## Ni₄Pd₃IrSi₈ (space group Cm), Pdᵢ (q = 0), 32-atom host supercell, chemical potentials taken from the elemental phases
PBEsol results
defect formation enthalpy ΔHf: 0.2 eV

## Rh₂BaF₁₂ (space group P-1), sheet, 1-layer
rVV10 results
largest atomic spin magnetic moment: 1.002 μ_B

## ZnIrLa (space group Pnma)
r2SCAN results
formation energy per atom: -0.7 eV/atom

## FeVTa₂ (space group Pm-3m)
PET-OMat-S (machine-learned potential) results
G_Hill: 69.09 GPa
Young's modulus E in the Hill approximation: 185.7 GPa
elastic constant C11: 306.8 GPa
elastic constant C12: 144.4 GPa
elastic constant C44: 62.01 GPa
highest Gamma-point phonon wavenumber of the calculated cell: 289.9 cm⁻¹

## L21 Ru₂MnSb
HSE06 results
N(E) within ~0.4 eV of EF: 0.372 states/eV per atom
near-EF spin polarization: 64.91 %
largest atomic spin magnetic moment: 4.128 μ_B
measured: ordered moment 4.4 μB (for Mn, neutron diffraction)

## Pt₂CoSi₃ (space group P2₁/m)
PET-OMat-S (machine-learned potential) results
K0: 189 GPa

## NbBiO₄ (space group I4₁/a), Vac_Nb (q = 0), 24-atom host supercell, chemical potentials taken from the elemental phases
r2SCAN results
defect formation enthalpy ΔHf: 14.5 eV

## Ta11Ru (space group C2/m), neutral O interstitial, 24-atom cell
mBEEF results
N(E) within ~0.4 eV of EF: 0.874 states/eV per atom

## NiBa₄ (space group Fdd2), Oᵢ (q = 0), calculated in a cell of 30 atoms
optPBE-vdW results
N(E) within ~0.4 eV of EF: 0.991 states/eV per atom

## Pd7In3 (space group C2/m), (010) surface, 8.2 Å film
MACE-MPA-0 (machine-learned potential) results
surface energy γ: 1.3 J/m²

## Sb2SnSe5 (space group P1)
HSE06+D3 results
cell length a: 6.742 Å
b: 6.916 Å
lattice parameter c: 7.176 Å
crystal density: 4.521 g/cc
average distance from each atom to its closest neighbor: 2.552 Å
Se–neighbour distance averaged over the 2 closest atoms: 2.572 Å

## (11-20)-oriented ordered ScTe₀.₅Se₀.₅ surface (space group R-3m), 13.8 Å slab
HSE06 results
calculated VBM–CBM gap: 0.0 eV

## GaIn₄Te₃Se₂ (space group R3m)
PET-MAD-S 1.6 (machine-learned potential) results
elastic constant C44: 19.24 GPa
isotropic Poisson ratio (VRH): 0.301
polycrystalline longitudinal sound velocity: 3.110 km s⁻¹
transverse sound velocity vt of the polycrystalline aggregate: 1.659 km s⁻¹
Debye temperature ΘD from the average sound velocity: 183.0 K

## (10-10)-oriented Al₃Ni₂CoZr₃ surface (space group P-62m), 5.9 Å slab
MS-B86bl results
remark: doubtful: it includes the strain energy of another functional's geometry
surface energy γ: 2.2 J/m²

## ordered GaTe₀.₅Se₀.₅ (space group Pnma), sheet, 2-layer slab
r2SCAN+rVV10 results
IP: 5.4 eV

## (11-20)-oriented Zn₂SrF₆ surface (space group P-31m), 8.0 Å slab
HISS results
remark: doubtful: it includes the strain energy of another functional's geometry
surface energy γ: 0.6 J/m²